Simulation summary

| Crystal | Space group | Case | Theory | Work function [eV] | experiment |
|---|---|---|---|---|---|
| trigonal Ti<sub>4</sub>In<sub>2</sub>N<sub>3</sub>(0001) surface | P-3m1, #164 | - | r2SCAN | 3.90 | - |
| ScIrZn | Cmcm | (011) surface | r2SCAN | 3.84 | - |
| tetragonal Re<sub>2</sub>V(001) surface | I4/mmm, #139 | - | r2SCAN | 3.20 | - |
| orthorhombic BeCo<sub>3</sub>Si<sub>2</sub>(010) surface | Cmmm, #65 | - | r2SCAN | 4.93 | - |
| rhombohedral Zr<sub>5</sub>Hf<sub>2</sub>B<sub>4</sub>N<sub>4</sub>(01-18) surface | R-3m, #166 | - | r2SCAN | 3.32 | - |
| monoclinic Rh<sub>3</sub>Tm<sub>2</sub>Ge<sub>5</sub>(20-1) surface | C2/c, #15 | - | r2SCAN | 4.32 | - |
| tetragonal AlRe<sub>4</sub>V<sub>3</sub>(116) surface | I4/mmm, #139 | - | r2SCAN | 4.61 | - |
| hexagonal HfC(10-10) surface | P6<sub>3</sub>/mmc, #194 | - | r2SCAN | 3.31 | HfC (Fm-3m): work function = 4.63 eV |
| trigonal InLi<sub>2</sub>Te<sub>2</sub>(01-12) surface | P-3m1, #164 | - | r2SCAN | 4.53 | - |
| rhombohedral ScBaS<sub>2</sub>(10-17) surface | R-3m, #166 | - | r2SCAN | 1.96 | - |
| orthorhombic PdY(310) surface | Pnma, #62 | - | r2SCAN | 3.31 | - |
| Ba2PdSi | P21/m | (001) surface | r2SCAN | 1.70 | - |
| trigonal TiSc<sub>2</sub>C<sub>2</sub>(0001) surface | P-3m1, #164 | - | r2SCAN | 3.80 | - |
| CrB-type AlHf(010) surface | - | - | r2SCAN | 4.67 | - |
| FeNi7N | Pmma | (001) surface | r2SCAN | 4.96 | - |
| monoclinic IrKTe<sub>3</sub>(201) surface | P2<sub>1</sub>/m, #11 | - | r²SCAN+rVV10 | 4.23 | - |
| CsY2Si2Te2 | P-3m1 | (01-12) surface | r2SCAN | 3.34 | - |
| TaNiB2 | Pnma | (101) surface, no spin | r2SCAN | 4.54 | - |
| HoNi2B2 | C2/c | (010) surface, no spin | r2SCAN | 3.80 | - |
| orthorhombic AlPd<sub>2</sub>O<sub>6</sub>(130) surface | Pbcn, #60 | - | r2SCAN | 6.98 | - |
| monoclinic Pt<sub>3</sub>NiSi<sub>4</sub>(012) surface | P2<sub>1</sub>/m, #11 | spin-paired calculation | r2SCAN | 4.96 | - |
| orthorhombic RuSmGe(201) surface | Pnma, #62 | - | r2SCAN | 3.51 | - |
| tetragonal Ga<sub>2</sub>InSc<sub>2</sub>(301) surface | P4/mbm, #127 | - | r2SCAN | 4.07 | - |
| tetragonal Ga<sub>2</sub>Mg<sub>4</sub>N(103) surface | I4<sub>1</sub>/amd, #141 | - | r2SCAN | 3.46 | - |